Simulation summary

[PBEsol] perovskite compound LaAlO3, (001) film at +1% biaxial strain, space group Imma, pseudocubic axes a ≤ b (remark: not checked against measurements): lattice constant a = 3.817 Å, lattice constant b = 3.817 Å, lattice constant c = 3.745 Å, volume per formula unit = 54.57 Å³, mean bond angle at the anions that join octahedra = 167.5 degrees
[r2SCAN] LiAuSn (P63/mmc): lattice constant a = 4.703 Å, lattice constant c = 6.063 Å; vs experiment: a = 4.671, c = 6.037 Å (X-ray diffraction)
[PBEsol] SrTiO3–LaAlO3 perovskite superlattice with (110) orientation, 3 and 1 cation planes in turn, stress-free, space group Pmma, pseudocubic axes a ≤ b (remark: not checked against measurements; its symmetry isn't settled): lattice constant a = 3.862 Å, lattice constant b = 3.862 Å, lattice constant c = 3.864 Å, volume per formula unit = 57.64 Å³, mean bond angle at the anions that join octahedra = 169.6 degrees, largest deviation of a cell angle from 90° = 0.1 degrees
[RPBE] MoSi2 (I4/mmm), C11b structure, under a constant hydrostatic pressure of 4 GPa: lattice constant a = 3.207 Å, lattice constant c = 7.855 Å; vs experiment: MoSi2 (C11b, I4/mmm) at ambient pressure: a = 3.2, c = 7.86 Å
[LDA] orthorhombic Pca2₁ HfO2 with Zr on 50% of cation sites, the dopants ordered in consecutive neighbouring cation planes perpendicular to the polar phase's a axis, Hf16Zr16O64 cell at its equilibrium lattice parameters: lattice constant a = 5.198 Å, lattice constant b = 4.996 Å, lattice constant c = 5.013 Å
[r2SCAN+rVV10] zinc blende GaN with Sc on 50% of the cation sites, stress-free, one quasi-random Ga24Sc24N48 cell: lattice constant a = 4.677 Å
[LDA] Al0.83Sc0.17N in the flat-layer P6_3/mmc-type hexagonal structure (planarity imposed), 2.08% of cation sites occupied by Y, σ = 0, single SQS configuration, Al39Sc8YN48 (remark: not checked against measurements): lattice constant a = 3.359 Å, lattice constant c = 4.187 Å
[r2SCAN] zinc blende AlN with Mg on 4.17% of the cation sites and Si on 4.17% of the cation sites, stress-free, one quasi-random Al44Mg2Si2N48 cell (remark: not checked against measurements): lattice constant a = 4.374 Å